- body-centered tetragonal tin (space group I4/mmm), under uniaxial strain of -2.4% in the [100] direction: MACE-MPA-0 (machine-learned potential) mean atomic volume 27.6 Å³/atom; vs experimental value: unstrained Sn (I4/mmm): volume 29.51 Å³/atom (diffraction)
- PtNi (space group R-3m): PET-OMat-S (machine-learned potential) mean atomic volume 13.5 Å³/atom
- Fe$_{3}$RuSi$_{4}$ (space group R3), (0001) biaxial strain, ε = -1%: PBE mean atomic volume 11.5 Å³/atom
- TiAsCl (space group P3m1), (0001) biaxial strain, ε = +2%: r2SCAN+rVV10 mean atomic volume 22.2 Å³/atom
- SnSi$_{4}$ (space group R3m): PBEsol mean atomic volume 22.6 Å³/atom
- LiI (space group Fm-3m), -3% biaxial strain in the (001) plane: PBEsol mean atomic volume 24.6 Å³/atom; vs experimental value: unstrained LiI (Fm-3m): volume 27.00 Å³/atom (diffraction)
- Hf$_{2}$Si$_{4}$CGe$_{5}$ (space group P3m1): PBE mean atomic volume 18.6 Å³/atom
- Ni$_{20}$B$_{6}$Sn$_{3}$ (space group Fm-3m), under uniaxial strain of +1.5% in the [111] direction: PET-OMat-S (machine-learned potential) mean atomic volume 10.5 Å³/atom; vs experimental value: unstrained Ni20B6Sn3 (Fm-3m): volume 10.26 Å³/atom (diffraction)
- Cu$_{4}$NbTi (space group F-43m): PBEsol mean atomic volume 13.2 Å³/atom
- CuCoW (space group P3$_{1}$12): LDA mean atomic volume 12.0 Å³/atom
- K6Si2O7 (space group P21/c), at 4 GPa: MACE-MPA-0 (machine-learned potential) mean atomic volume 16.3 Å³/atom; vs experimental value: K6Si2O7 (P21/c) at ambient pressure: volume 17.05 Å³/atom (diffraction)
- VSn3S7Se (space group P3m1), +2% biaxial strain in the (0001) plane: rev-vdW-DF2 mean atomic volume 22.6 Å³/atom
- PZT 50/50 (Pb$_{2}$ZrTiO$_{6}$) (space group I4mm): r2SCAN+rVV10 (remark: doubtful: it relaxed to a cell whose proportions differ from the given one's by over 8%) mean atomic volume 13.4 Å³/atom
- ScInN2 (space group Pmm2): PBEsol mean atomic volume 11.9 Å³/atom
- lanthanum lutetium oxide (LaLuO$_{3}$) (space group P6$_{3}$/mmc): r2SCAN+rVV10 mean atomic volume 16.1 Å³/atom
- GaInSc$_{2}$O$_{6}$ (space group R3): MACE-MPA-0 (machine-learned potential) mean atomic volume 11.8 Å³/atom